Calculated properties

Q: What does r2SCAN+SOC give for cadmium on the scandium site (next to 2 In, 2 Mg and 8 Sc) in MgSc₆In intermetallic in #123 (1-in-24 replacement)?
A: The DOS near E_F (about ±0.4 eV) is 1.333 states/eV per atom.

Q: What does r2SCAN+SOC give for copper on the aluminum site in WAl₁₂ intermetallic in #204 (1-in-48 replacement)?
A: The DOS near E_F (about ±0.4 eV) is 0.354 states/eV per atom.

Q: What does DFT (LDA) give for the neutral copper vacancy in potassium copper hydride (KCuH₂) in #12 (supercell of 32 atoms)?
A: The calculated E_LUMO − E_HOMO is 0.000 eV.

Q: What does r2SCAN+SOC give for Au substituting for Rh in Zr6RhSn in Pm-3 (1 in 4)?
A: The energy of substitution is -0.55 eV.

Task: estimate the DFT (PBEsol) result for boron on the silicon site in SnGe₆Si in #8 (1-in-4 replacement).
Answer: DOS near E_F (about ±0.4 eV) 0.113 states/eV per atom

Q: What does hybrid DFT (HSE06) give for vanadium on the chromium site (site 1 of 2) in chromium manganese oxide (Cr₃Mn₃O₈) in #12 (1-in-6 replacement) (remark: not the ground state)?
A: The calculated largest gap near E_F is 2.052 eV, the calculated E_LUMO − E_HOMO is 2.052 eV, the total magnetization of the cell is 45 μB and the highest spin magnetic moment among all atomic sites is 4.244 μB.

Q: What does DFT (LDA) give for chlorine on the selenium site in SnSSe in #186 (12.5% Cl doping)?
A: The calculated largest gap near E_F is 0.384 eV and the calculated E_LUMO − E_HOMO is 0.000 eV.
Experimentally, SnSSe (alloy, P-3m1) has a band gap of 1.59 eV (nanostructure, diffuse reflectance).

Task: estimate the DFT (r2SCAN) result for the (110) face of La₂AgP₂O in #12 (12.1 Å slab).
Answer: surface formation energy 1.12 J m-2